Simulation summary

In3GaTeSe3 (P3m1), Br substituting for Se (site 3 of 3), 1 in 12 by DFT-LDA (remark: doubtful: the moment doesn't fit the electron count, so bands are partly filled on this k-mesh) => calculated electronic gap between occupied and empty levels 0.000 eV
3R-MoTe2 by PW91 (remark: doubtful: it includes the strain energy of another functional's geometry) => E_f -0.28 eV atom⁻¹ [experiment: MoTe2 (P21/m): formation enthalpy -84 kJ/mol (powder, 298.15 K, quoted from O'Hare and Hope)]
InN3ScY (No. 47), neutral V_Sc defect, 24-atom supercell by DFT (PBE) (remark: doubtful) => total spin magnetic moment of the cell 0.905 μB
Pb4Te3S (Pm-3m) by DFT (PBEsol) => atomic volume 31.6 Å^3/atom
Al2As3Ga(100) (No. 119), film thickness 4.0 Å by DFT (PBEsol) => ionization potential 5.53 eV
ordered MnSi0.5Ge0.5 (No. 4) by DFT-LDA => DOS within ~0.2 eV of EF 0.823 states/eV per atom, spin polarisation of the electronic states near the Fermi level -31.44 %, largest single-site spin moment (m_max) 1.028 μB
SSeSn (No. 156), atomically thin sheet, number of layers: 4 by PBE0@PBE => calculated bandgap energy 1.97 eV [experiment: SSeSn (alloy, P-3m1): band gap 1.59 eV (nanostructure, diffuse reflectance)]
ordered AlTe0.5Se0.5, Pb_Al defect (next to 1 Al and 3 Te) in a sheet, 1-in-18 replacement by HSEsol (remark: doubtful) => total spin magnetic moment of the cell 1 μB
rutile O2Ti(110) (No. 136), film thickness 16.2 Å by rSCAN (remark: doubtful: it includes the strain energy of another functional's geometry) => surface energy 0.86 J/m^2 [experiment: O2Ti (rutile, P42/mnm): mean surface energy 2.2 J/m² (anhydrous surface)]
Bh CoPt(11-20), film thickness 8.0 Å by DFT-LDA => magnetic moment per atom 1.13 μ_B/atom
Mg2Cd2S3Se (Cmmm), I substituting for Se, under -1% of biaxial strain in the (010) plane ({001} on the underlying tetragonal axes), 1 in 4 by WC => calculated electronic gap between occupied and empty levels 0.000 eV
O8PbS2Sr (No. 26) by DFT (PBE) => atomic volume 13.7 Å^3/atom
Ga3Sb2P (Imm2) by r2SCAN meta-GGA => lattice constant a 4.175 angstrom, b-axis length 12.52 angstrom, lattice parameter c 5.895 angstrom, ρ 5.214 g cm⁻³, average nearest-neighbor distance ⟨dNN⟩ 2.464 angstrom, minimum nearest-neighbour distance 2.365 angstrom
GeSc2Te4(100) (No. 119), film thickness 8.7 Å by DFT (PBEsol) => surface energy 0.36 J/m^2
As2BGa (No. 160), neutral As_Ga defect, 28-atom supercell by HSE06@PBE => calculated width of the largest electronic gap close to EF 0.646 eV, calculated electronic gap between occupied and empty levels 0.646 eV
AgHF2 (R-3m), (11-20) surface, 7.4 Å film by HSE03 => calculated bandgap energy 3.60 eV
FeNb4Si (No. 124) by DFT (PBE) => lattice constant a 6.162 angstrom, lattice parameter c 5.092 angstrom, ρ 7.823 g cm⁻³, average nearest-neighbor distance ⟨dNN⟩ 2.572 angstrom, mean Fe–neighbor distance (10 nearest neighbors) 2.578 angstrom
GeSi5N8 (R-3m), Ce substituting for Si (4-fold site), 1 in 20 by SevenNet-0 (machine-learned potential) => substitution energy 0.57 eV
B2 ScCd (Pm-3m), (110) surface, 14.8 Å film by PET-MAD-S 1.6 (machine-learned potential) => surface energy 1.24 J/m^2
B2Ir2Zn(101) (No. 139), film thickness 5.8 Å by LAK (remark: doubtful: it includes the strain energy of another functional's geometry) => surface energy 1.77 J/m^2
β-Ge3N4 (P63/m), (0001) surface, 7.7 Å film by HSE06@PBE => electron affinity (EA) 4.75 eV
AlInN3Sc(11-20) (No. 156), film thickness 4.7 Å by PET-OMAD-S (machine-learned potential) => surface energy 2.37 J/m^2
In2Sc3N5 (C2/m) by PET-MAD-S 1.6 (machine-learned potential) => atomic volume 11.8 Å^3/atom
SrCuSb (P63/mmc) by WC => E_f -0.72 eV atom⁻¹
O4TiV(100) (No. 31), film thickness 5.6 Å by DFT (PBEsol) => largest single-site spin moment (m_max) 0.642 μB
GaP, (110) film, about 8 Å thick by DFT-LDA => ionization potential 5.55 eV
Ba4Zr2SnPbO12 (I4/mmm) by MACE-MPA-0 (machine-learned potential) => K0 131 GPa
ordered Mg0.5Hg1.5SO (No. 156) by DFT (PBE) => E_f -0.52 eV atom⁻¹
MgCdSn2O6 (R3) by DFT (PBE) => calculated width of the largest electronic gap close to EF 1.776 eV, calculated electronic gap between occupied and empty levels 1.776 eV
L12 AuCu3 (Pm-3m), (111) surface, 4.3 Å film by DFT (PBE) (remark: doubtful: the k-mesh, or the interpolation on it, may be too coarse) => DOS within ~0.2 eV of EF 0.304 states/eV per atom
BiI2LaO2, As_Bi defect in a sheet, 1-in-4 replacement by DFT (PBE) => substitution energy 0.75 eV
InLa2Ni2 (No. 127) by MACE-MPA-0 (machine-learned potential) => E_f -0.46 eV atom⁻¹